| Crystal | Symmetry | Case | Functional | Remark | Result | measured |
|---|---|---|---|---|---|---|
| dimanganese antimonide | P4/nmm | (100) surface, 9.7 Å thick | DFT (PBEsol) | not the ground state | net magnetic moment μ 1.57 μB/atom | - |
| TaW3C4 | Pmm2 | O substitutional on C (next to 2 Ta and 4 W), 1/16 substitution | DFT (PBEsol) | - | density of electronic states g(E) within roughly 0.4 eV on either side of the Fermi level 0.239 states/eV per atom | - |
| Ru3IrO8 | Pmmm | Cr substitutional on Ru (site 1 of 3), 1/6 substitution | PW91 | - | density of electronic states g(E) within roughly 0.4 eV on either side of the Fermi level 0.570 states/eV per atom; degree of spin polarisation around EF 2.36 %; total magnetization of the cell 1.472 Bohr magnetons; max. atomic spin moment ms 2.197 Bohr magnetons | - |
| Ba2TiMnO6 | Fm-3m | Na substitutional on Ba, 1/8 substitution | DFT (PBEsol) | not the ground state | cell parameter a 7.814 Å; average distance from the dopant site to its 12 nearest neighbors 2.754 Å; relative change in volume per atom -0.820 % | - |
| WMoS3Te | Pm | two-dimensional crystal, 2L | PBE0@PBE | doubtful | ionization potential (IP) 6.42 eV | - |
| Sc2TiSiO7 | Cm | - | HSE06 hybrid DFT | - | computed electronic band gap 5.94 eV | - |
| 1T-hafnium disulfide | - | two-dimensional crystal, 1 monolayer | PBE0@PBE | - | computed electronic band gap 2.90 eV | bulk HfS2 (P-3m1): band gap = 1.9 eV |
| Al3InGaAs5 | Pm | - | DFT (PBEsol) | - | electron effective mass 0.07 m₀ | - |
| Ta4V | Fmmm | - | DFT (PBE) | - | computed electronic band gap 0.00 eV | - |
| fcc silver | - | - | r²SCAN+SOC | doubtful | density of electronic states g(E) within roughly 0.4 eV on either side of the Fermi level 0.257 states/eV per atom | - |
| Ge2Si5 | Cm | neutral Ge-site vacancy (site 3 of 4), 42-atom cell, Ge-rich growth conditions | r2SCAN meta-GGA | doubtful: it includes the strain energy of another functional's geometry | energy of formation 3.97 eV | - |
| WMo2VS6O2 | Cm | - | PBE+D3(BJ) | - | density of electronic states g(E) within roughly 0.4 eV on either side of the Fermi level 0.170 states/eV per atom; energy relative to the composition-weighted average of WMo2VS8 and WMo2VO8 in their Cm forms 39.69 meV atom⁻¹ | - |
| Zr2TiN3 | I4/mmm | neutral Zr-site vacancy, 30 atoms per supercell, pure elements as reference | r2SCAN meta-GGA | - | energy of formation 2.70 eV | - |
| TaNbMo2O11 | R3m | - | HSE06@PBE | - | computed Eg^dir 4.185 eV | - |
| TiSnSe4 | Imma | - | MACE-MPA-0 (machine-learned potential) | - | incompressibility 27 GPa | - |
| Ta2NbGe6 | C222 | Ti substitutional on Ta, 1/8 substitution | DFT (PBEsol) | doubtful: it includes the strain energy of another functional's geometry | energy of substitution -0.78 eV | - |
| CoCuSi4 | R-3m | - | DFT (PBE) | - | cell parameter a 3.881 Å; cell parameter along the c axis 19.01 Å | - |
| ScHf3 | P63/mmc | (0001) surface, 10.1 Å thick | DFT (PBE) | - | mean nearest-neighbour distance 2.998 Å; slab thickness between the outermost nuclei 7.715 Å; minimum interatomic distance 2.973 Å | - |
| AlBN2 | Amm2 | - | GW (G0W0@PBE) | - | computed electronic band gap 4.57 eV | - |
| GaAl2P3 | Cc | (010) surface, 17.5 Å thick | PBE+D3(BJ) | doubtful: it includes the strain energy of another functional's geometry | specific surface energy 1.07 J/m2 | - |
| kotulskite (palladium monotelluride) | - | In substitutional on Pd, 1/16 substitution | r²SCAN+rVV10 | doubtful: it includes the strain energy of another functional's geometry | energy of substitution 0.61 eV | - |
| Al3BNP3 | Amm2 | - | DFT (PBEsol) | doubtful | elastic Debye temperature θD 674.1 K | - |
| ε-tantalum nitride | P-62m | - | RPBE | - | density of electronic states g(E) within roughly 0.4 eV on either side of the Fermi level 0.114 states/eV per atom | - |
| ZnInAl3 | P-1 | - | DFT (PBEsol) | doubtful: the cell and its end members may not have kept one structure | energy relative to the composition-weighted average of Zn2Al3 and In2Al3 in their C2/m forms 40.43 meV atom⁻¹ | - |
| YScGeSiO7 | P1 | - | DFT (PBE) | - | mean separation ⟨d⟩ between scandium and its 6 closest neighbors 2.139 Å | - |
| HfSnSeS3 | C2/m | - | HSE06 hybrid DFT | - | computed electronic band gap 0.67 eV | - |
| ordered Ga0.5Al0.5N | P3m1 | (11-20) surface, 7.9 Å thick | DFT (PBE) | doubtful: it includes the strain energy of another functional's geometry | specific surface energy 2.01 J/m2 | - |
| ordered In0.75Ga0.25Sb | P-43m | - | DFT-LDA | - | V/N 32.2 Å³/atom | - |
| Pt3Ge2 | Cmcm | - | PET-OMat-S (machine-learned potential) | - | V/N 16.6 Å³/atom | Pt3Ge2 (Pnma): volume = 15.83 Å³/atom (diffraction) |
| NbVO5 | Cm | (010) surface, 5.5 Å thick | r²SCAN+D3(BJ)-ATM | - | computed electronic band gap 2.14 eV | - |
| chalcopyrite silver indium selenide | I-42d | - | MACE-MPA-0 (machine-learned potential) | - | V/N 29.1 Å³/atom | volume = 27.27 Å³/atom (diffraction) |
| Ga3P2Sb | P3m1 | - | DFT (PBEsol) | - | cell parameter a 4.002 Å; cell parameter along the c axis 9.848 Å | - |